Simulation summary

With r²SCAN, we obtain for Sb2O5 [P21/c] an atomic volume of 11.4 Å3/atom. Measurements on Sb2O5 (C2/c) find a volume of 11.37 Å³/atom (diffraction).
With r²SCAN, we obtain for half-Heusler HoPtSb a calculated E_gap of 0.00 eV.
With LDA, we obtain for CsAgH2 [R-3m] a calculated lowest direct band-gap energy E_dir of 0.518 eV.
Calculations on B4 N3 Sb1 [P3m1] with GGA-PBEsol yield an enthalpy of formation of -0.29 eV/atom.
Calculations on B2 cesium bromide (at a pressure of 1 GPa) with HSE06@PBE yield a calculated E_gap of 5.74 eV. In experiments on CsBr (Pm-3m) at ambient pressure, the band gap is 7.3 eV.
With MACE-MPA-0+D3(BJ) (machine-learned potential), we obtain for Mg1 O6 Sn2 Zn1 [R3] an elastic stiffness constant C44 of 51.56 GPa, a Poisson's ratio (Voigt–Reuss–Hill average) of 0.323, a longitudinal wave speed cL in a polycrystal of 6.333 km/s, a shear sound speed (polycrystalline) of 3.241 km/s and a Debye temperature from elastic constants of 478.2 K.
With r2SCAN+D4, we obtain for trigonal tellurium [P3121] (+2% uniaxial strain parallel to [1-100]) an atomic volume of 35.3 Å3/atom. Experimentally, unstrained Te (P3121) has a volume of 34.00 Å³/atom (diffraction).
Calculations on Al3 B4 Ga1 N8 [Pmm2] with MACE-MPA-0 (machine-learned potential) (remark: doubtful: it includes the strain energy of another functional's geometry) yield an enthalpy of formation of -0.64 eV/atom.
With GGA-PBE, we obtain for Zn2HfSnO6 [R3] (remark: doubtful: it includes the strain energy of another functional's geometry) an enthalpy of formation of -2.03 eV/atom.
With HSE06@PBE, we obtain for orthorhombic ZnGeN2 [Pna21] (+3% biaxial strain in the (001) plane) a calculated E_gap of 2.91 eV. Measurements on unstrained ZnGeN2 (Pna21) find a band gap of 3.2 eV.
With GGA-PBE, we obtain for Ga2AlP3 [I-4m2] (at 2 GPa) a static dielectric constant ε0 of 11.8.
With PET-MAD-S 1.6 (machine-learned potential), we obtain for yttrium scandate [P63/mmc] (ε_biax = -1.2% in the (10-10) plane) an atomic volume of 13.3 Å3/atom.
Calculations on L1₁-ordered PtCu (-1% uniaxial strain parallel to [0001]) with WC yield a N(E) within ~0.2 eV of EF of 0.453 states/eV per atom and an average Fermi velocity of 6.985 10⁵ m/s.
Calculations on Cr1 Hf1 N2 [P4/mmm] with GGA-PBEsol yield a N(E) within ~0.2 eV of EF of 0.350 states/eV per atom, an average Fermi velocity of 5.750 10⁵ m/s, a spin polarization near the Fermi level of 22.25 % and a max. atomic spin moment ms of 2.666 μ_B.
Calculations on Fe1 Ni1 [R-3m] with PET-OMat-S (machine-learned potential) yield an atomic volume of 11.2 Å3/atom. In the lab, Fe1 Ni1 (P4/mmm) shows a volume of 11.49 Å³/atom (diffraction).
Calculations on Mo2 S1 Se2 Te1 [P3m1] (-2.25% uniaxial strain parallel to [0001]) with PBE+D3(BJ) yield a ⟨ε⊥⟩ of 0.171 %.
With GGA-PBE, we obtain for La2Ni2I [P-6m2] (-2.25% biaxial strain in the (11-20) plane, other dimensions held) a N(E) within ~0.2 eV of EF of 0.941 states/eV per atom, a strain energy per atom of 9.460 meV atom⁻¹ and a mean in-plane stress (negative in compression) of -2.757 GPa.
Calculations on TiSi5C6 [P3m1] with r²SCAN yield a calculated lowest direct band-gap energy E_dir of 1.664 eV.
With LDA, we obtain for ScB5N6 [R32] (at 1 GPa) an average electron effective mass of 0.65 m_e.
Calculations on Mn2Sb [P4/nmm] (spins alternating (110) planes) with WC (remark: doubtful: it includes the strain energy of another functional's geometry) yield an energy difference ΔE with respect to the ferromagnetically initialised state of -145.9 meV per Mn atom.
Calculations on Cu4ICl3 [P-43m] (-3% biaxial strain in the (111) plane, other dimensions held) with GFN1-xTB (tight binding) yield an average electron effective mass of 0.32 m_e.
Calculations on Mo4 S5 Se3 [P3m1] (ε_biax = +2% in the (0001) plane) with PBE+D3(BJ) (remark: doubtful: the gap is so narrow that the bands may be crossed or inverted) yield a calculated lowest direct band-gap energy E_dir of 0.554 eV.
With rev-vdW-DF2, we obtain for Cl1 P1 W1 [P-6m2] a N(E) within ~0.2 eV of EF of 0.674 states/eV per atom.
With GGA-PBEsol, we obtain for TaHfSe4 [P2/m] a N(E) within ~0.2 eV of EF of 0.346 states/eV per atom.